PtCo6Nb5 (space group Immm)
functional: SevenNet-0 (machine-learned potential)
remark: doubtful: it relaxed to a cell whose proportions differ from the given one's by over 8%
frequency of the highest optical mode at Γ in the computed cell: 184.2 1/cm

alpha-cristobalite GeO2 (space group P41212), Ag substituting for Ge, 1 in 8
functional: OFR2
remark: doubtful: it includes the strain energy of another functional's geometry
ΔE_sub: 7.19 eV

HfSn3S3Se5 (space group P3m1)
functional: rVV10
unit-cell parameter a: 3.828 Å
c: 24.13 Å

AlZnLa (space group C2/m), (110)-oriented surface, t_film = 7.9 Å
functional: HSE06 hybrid DFT
remark: doubtful: it includes the strain energy of another functional's geometry
surface energy σ: 1.43 J/m²

NiPt5Fe4 (space group P4/mmm), Mn substitutional on Pt (site 3 of 3), 20% Mn-doped
functional: HSEsol
electronic DOS in a window of about ±0.4 eV centered on the Fermi energy: 0.410 states/eV per atom
spin polarization around the Fermi energy: -48.82 %
total spin moment per cell: 19.39 μ_B
maximum local spin moment: 3.872 μ_B

orthorhombic EuI2 (space group Pbca), (001)-oriented surface, t_film = 8.1 Å
functional: HSE06 hybrid DFT
maximum local spin moment: 6.986 μ_B

Nb6CN2 (space group P-31m)
functional: r2SCAN meta-GGA
unit-cell parameter a: 5.341 Å
c: 4.975 Å
density: 8.072 g/cm3
⟨d_NN⟩: 2.170 Å
shortest interatomic distance: 2.168 Å

Ca3MnGa3Ge2 (space group P-62m), (10-10) surface, 18.1 Å film
functional: r2SCAN meta-GGA
net magnetic moment μ: 0.42 Bohr magnetons per atom

pyrochlore Ru2Ca2O7
functional: HSE12s
remark: doubtful: the cells may be in different spin or electronic states, so their differences needn't come from the stated change
electronic DOS in a window of about ±0.4 eV centered on the Fermi energy: 0.468 states/eV per atom

Cu3CoSc4 (space group P4/mmm), (110)-oriented surface, t_film = 8.9 Å
functional: HSE06 hybrid DFT
remark: doubtful: it includes the strain energy of another functional's geometry
surface energy σ: 1.49 J/m²

W5As4 (space group I4/m)
functional: DFT (PBEsol)
elastic constant C33: 304.1 GPa
elastic constant C44: 112.7 GPa
polycrystalline Poisson's ratio ν (Hill average): 0.274
longitudinal sound speed in the polycrystalline material: 4.856 km s⁻¹
speed of sound (shear waves, polycrystal): 2.708 km s⁻¹
Θ_D (elastic): 351.7 K

In3SbTe2 (space group P-3m1), (10-10) surface, 14.9 Å film
functional: HISS
theoretical bandgap energy: 0.00 eV

Cu2Sb2Se5 (space group C2/m)
functional: vdW-DF2
B_0: 24 GPa

Pt7Ir (space group Fm-3m), neutral interstitial H, supercell of 32 atoms, under iridium-rich conditions
functional: r2SCAN+SOC
remark: doubtful: it includes the strain energy of another functional's geometry
ΔE_f: 0.68 eV

Hf2S2SeTe (space group P1), neutral Se vacancy (site 2 of 2), 24-atom simulation cell
functional: r2SCAN+D3(BJ)
mean radial displacement of the defect's first coordination shell (positive outward): 0.041 Å
maximum host-atom displacement Δr_max: 0.079 Å

ZnSnS2 (space group Cm), nanosheet, 2-layer stack
functional: HSE06+D3
cleaving energy: 0.30 J/m²

ZnMg5Ni4Sr2 (space group Cmmm)
functional: DFT (PBEsol)
B_0: 55 GPa

Rh2W (space group I41/amd), (001)-oriented surface, t_film = 11.5 Å
functional: rev-vdW-DF2
electronic DOS in a window of about ±0.2 eV centered on the Fermi energy: 0.870 states/eV per atom

TiZr2S6 (space group C2/m), nanosheet, 1 ML
functional: r2SCAN+D3(BJ)
cleaving energy: 0.36 J/m²

NbFrF6 (space group R-3)
functional: r2SCAN meta-GGA
remark: without LO-TO splitting
highest phonon wavenumber at q = 0 (without LO–TO splitting): 664 1/cm

Ruddlesden-Popper TiSr2O4, Se substitutional on O (next to 1 Ti), 12.5% Se-doped
functional: HSE06 hybrid DFT
theoretical largest E_g near the Fermi energy: 3.227 eV
theoretical ε(lowest unoccupied) − ε(highest occupied): 3.227 eV
experimental value: undoped TiSr2O4 (I4/mmm): band gap = 3.52 eV (powder, 295 K, diffuse reflectance)

SnSi5C4Ge2 (space group Pmm2), neutral Si vacancy (site 5 of 5), 48-atom cell, chemical potentials of the pure elements
functional: r2SCAN meta-GGA
ΔE_f: -1.21 eV

Ga2IrCr (space group Fm-3m), (110)-oriented surface, t_film = 8.5 Å
functional: HSE06 hybrid DFT
electronic DOS in a window of about ±0.2 eV centered on the Fermi energy: 0.277 states/eV per atom
spin polarization around the Fermi energy: -18.28 %
maximum local spin moment: 3.716 μ_B

LaGeI (space group P-3m1), neutral Ge self-interstitial, 24-atom cell, chemical potentials of the pure elements
functional: rVV10
ΔE_f: 2.14 eV